Computed values

compound; space group; system; method; remark; result; measured
Au1 Co1 Pd2 Sn4; P-3m1; -; MACE-MPA-0 (machine-learned potential); without LO-TO splitting; maximum zone-center phonon frequency (no LO-TO splitting) 192 cm^-1; -
Cl6 Cs1 Na1 Rb1 Y1; F-43m; -2.4% isotropic strain within the (001) plane; DFT-PBEsol; doubtful; hole conductivity effective mass (directional harmonic mean) 1.575 m_e; -
Al3 Au2 Ga1 Mn2 Rh4 Ti4; Fmm2; +1.5% strain applied along the [010] axis; HSEsol; -; calculated energy band gap 0.00 eV; -
Hg2 S1 Se3 Zn2; P3m1; +1.6% isotropic strain within the (0001) plane; PET-MAD-S 1.6 (machine-learned potential); -; "E_strain 3.781 meV per atom; avg. in-plane stress (+ = tension) 1.479 GPa"; -
As1 Cs1 Na2; R3m; -; DFT (LDA); -; "average DOS within approximately ±0.2 eV of the Fermi level 0.295 states/eV per atom; Fermi-surface average of v_F 1.285 10⁵ m/s"; -
Mo1 O9 Sr3 Y2; P-3m1; -; DFT-r2SCAN; doubtful: two programs disagree under PBEsol; hole conductivity effective mass (directional harmonic mean) 1.341 m_e; -
CoAl2Si2; C2/m; -; SCAN; -; calculated energy band gap 0.00 eV; -
Ge2 H6 K1 Tl1; Pm; -; DFT-PBEsol; -; enthalpy of formation 0.02 eV/atom; -
Bi2 In5 P1 Sb2; I-4m2; -; DFT-PBEsol; -; volume per atom 33.8 Å^3/atom; -
Pd3 Sc4; R-3m; -; DFT-HSE06; -; minimum optical phonon frequency ω_min at the Γ point (imaginary modes negative) 84.68 cm^-1; -
Au5 Ta1; P4/mmm; -0.75% strain applied along the [100] axis; DFT-PBEsol; -; "average DOS within approximately ±0.2 eV of the Fermi level 0.459 states/eV per atom; E_strain 0.349 meV per atom; uniaxial normal stress (compression negative) -0.698 GPa"; -
Ga2 Ir1; C2/m; -; DFT (LDA); doubtful: it includes the strain energy of another functional's geometry; enthalpy of formation -0.39 eV/atom; -
I1 In1 O6 Pb1; P312; -; DFT-r2SCAN; -; compression modulus 95 GPa; -
As1 Ca1; P-62m; -0.5% strain applied along the [0001] axis; MACE-MPA-0 (machine-learned potential); -; "E_strain 0.184 meV per atom; uniaxial normal stress (compression negative) -0.455 GPa"; -
Al8 As1 P3 Sb4; C2; -; DFT-r2SCAN; -; calculated energy band gap 1.49 eV; -
Ni1 Sn1 Te4 Tl2; I-42m; -; SOGGA; -; maximum local spin moment 0.936 μB; -
Ca1 Pt3 Sc2; P4/mmm; +3% strain applied along the [001] axis; DFT-r2SCAN; -; average lateral strain -1.041 %; -
Rb3RhH6; Fm-3m; -; LAK; -; volume per atom 16.7 Å^3/atom; -
Al1 Cu1 Pt1; Imma; cell parameters taken from RuCuAl; DFT (LDA); -; calculated energy band gap 0.00 eV; -
chalcopyrite AgAlSe2; I-42d; -; DFT-HSE06; -; "calculated E_g^dir 2.353 eV; median ħω of optical transitions 6.619 eV"; band gap = 2.7 eV (powder, diffuse reflectance)
Hf1 Si1; Fm-3m; -; DFT-r2SCAN; -; volume per atom 19.1 Å^3/atom; Hf1 Si1 (Pnma): volume = 16.97 Å³/atom (diffraction)
Au1 Cu1 Zn2; Pmmn; -; HSEsol; -; average DOS within approximately ±0.2 eV of the Fermi level 0.199 states/eV per atom; -
Ag1 Zn5; Cmmm; -2.25% strain applied along the [010] axis; DFT-HSE06; -; "average DOS within approximately ±0.2 eV of the Fermi level 0.274 states/eV per atom; E_strain 1.696 meV per atom; uniaxial normal stress (compression negative) -1.846 GPa"; -
Ge1 O4 Sr2; Ama2; -; DFT (LDA); -; calculated energy band gap 3.17 eV; -